Calculated properties

Calculations on monoclinic Rb<sub>4</sub>HClBr<sub>2</sub> (P2/m) with PBEsol+D3(BJ) yield an average ε<sub>∞</sub> of 2.576 and an orientationally averaged refractive index in the long-wavelength limit of 1.605.
Calculations on GaAl3As2PSb (Pm) with WC yield a formation energy per atom of -0.33 eV per atom.
Calculations on Ba3CoO6 (C2/m) with r2SCAN yield a lattice parameter a of 10.24 Å, a b-axis lattice constant of 5.936 Å, a cell parameter along the c axis of 6.243 Å, a D<sub>calc</sub> of 5.958 g/cm³, an avg. NN distance r<sub>NN</sub> of 2.074 Å and a conventional unit cell angle β of 123.6 °.
With r2SCAN, we obtain for Ta2AlW6Ti3 (Imm2) an electronic density of states near the Fermi level (within about 0.4 eV) of 0.888 states/eV per atom, an ω<sub>max</sub>(Γ) of the simulation cell of 309.2 1/cm and an energy of mixing ΔE<sub>mix</sub> (reference states: TaW<sub>2</sub>Ti and AlW<sub>2</sub>Ti, both in space group Imm2) of 28.96 meV/atom.
With r2SCAN-L, we obtain for rhombohedral Ti<sub>3</sub>Mo<sub>2</sub> (R-3m) (+2% (0001) biaxial strain, out-of-plane dimension fixed) an electronic density of states near the Fermi level (within about 0.2 eV) of 1.303 states/eV per atom, an energy difference ΔE with respect to the unstrained lattice of 13.17 meV/atom and a ⟨σ<sub>∥</sub>⟩ (tension positive) of 6.816 GPa.
With HSE06, we obtain for orthorhombic NbMo<sub>4</sub>Si (Amm2) (remark: without LO-TO splitting) a maximum zone-center phonon frequency (no LO-TO splitting) of 320 1/cm.
With r2SCAN, we obtain for cubic Mg<sub>2</sub>CdNd (Fm-3m) a formation energy per atom of -0.15 eV per atom.
With r2SCAN+D3(BJ)-ATM, we obtain for tetragonal Zn<sub>2</sub>GeO<sub>4</sub> (I-42d) (under 9 GPa pressure) a volume of 11.0 Å^3/atom. As measured, Zn2GeO4 (R-3) at ambient pressure has a volume of 13.41 Å³/atom (diffraction).